Simulation summary

diffusion Monte Carlo on cohesion (with LDA's fixed nodes, against r²SCAN) predicts that Sr10O(PO4)6 [P3] has a cohesive energy correction ΔE_coh from diffusion quantum Monte Carlo of -0.10 eV atom⁻¹. r²SCAN gives MnCoGa [P3m1] (remark: the magnetic order is undecided) a largest site-resolved magnetic moment of 3.29 μ_B, a magnetization of 0.33 T, a Fermi-level spin polarization magnitude of 62 % and an E(lowest non-FM order) − E(FM) of -17 meV per magnetic atom. r²SCAN gives MgBeSi2As4 [I-4] a K_0 of 73 GPa. r²SCAN gives W7Mo [R-3m] a modulus of rigidity of 155 GPa and a Young's modulus of 400 GPa. AFQMC on cohesion (against r²SCAN) gives NaMgBO3 [No. 15] a cohesive energy correction ΔE_coh from AFQMC of -0.04 eV atom⁻¹. r²SCAN gives gamma-CuI [No. 216] a K_0 of 44 GPa. Experiment gives CuI (F-43m) a bulk modulus of 36.6 GPa (powder, high-pressure neutron diffraction). r²SCAN gives YTiB4 [No. 55] a V/N of 10.6 Å³/atom. r²SCAN+rVV10 predicts that Rb3TaTe3Se [R3m] has a density of 4.61 g/cm³, an energy relative to competing phases of 34 meV atom⁻¹ and a cohesive energy of 3.65 eV atom⁻¹. r²SCAN+rVV10 predicts that CuAsTe [Pnma] has a density of 6.06 g/cm³, an energy relative to competing phases of -1 meV atom⁻¹, a cohesive energy of 3.28 eV atom⁻¹ and a N(E_F) of 0.18 per eV per atom. r²SCAN predicts that KIrF6 [No. 148] has a V/N of 14.6 Å³/atom. r²SCAN gives Mg2Pt3Sn2 [No. 115] a formation energy of -0.67 eV atom⁻¹. r²SCAN+rVV10 predicts that rock-salt PbTe [No. 225] has a modulus of rigidity of 27.5 GPa and a Young's modulus of 68.6 GPa. In experiments on it, the shear modulus is 22.6 GPa and the Young's modulus is 58 GPa. r²SCAN predicts that LaRhSb [No. 62] has a theoretical energy gap of 0.00 eV. In experiments on it, the band gap is 0 eV (a metal, no gap). r²SCAN gives Ta4NiGa [P4/mcc] a K_0 of 214 GPa. HSE gives h-YInO3 a theoretical minimum vertical gap between the valence and conduction bands of 3.91 eV, a density of 6.00 g/cm³ and an energy relative to competing phases of 1 meV atom⁻¹. r²SCAN predicts that Dy6CoTe2 [No. 38] has a K_0 of 58 GPa. r²SCAN predicts that Ti3GeO8 [No. 21] has a magnetization M of 0.00 Bohr magnetons per atom. r²SCAN+rVV10 predicts that LiSCN [No. 62] has a K_0 of 26 GPa. GW (G₀W₀@r²SCAN) gives Cs2Sr3Br8 [No. 12] a theoretical energy gap of 7.45 eV. r²SCAN predicts that the (1 0 1) face of YMnAl [No. 74] has a surface energy σ of 1.48 J m⁻². r²SCAN gives tetragonal TaNi3 a density of 12.35 g/cm³, an energy relative to competing phases of -73 meV atom⁻¹, a cohesive energy of 5.82 eV atom⁻¹ and a N(E_F) of 0.36 per eV per atom. r²SCAN gives LaCdAl [No. 12] a density of 5.98 g/cm³, an energy relative to competing phases of 9 meV atom⁻¹ and a N(E_F) of 0.47 per eV per atom. r²SCAN gives the (12-34) surface of Sc3Cu2Ga [P-3m1] a surface energy σ of 1.52 J m⁻². r²SCAN predicts that cristobalite-type GeO2 [No. 92] has a magnetization M of 0.00 Bohr magnetons per atom.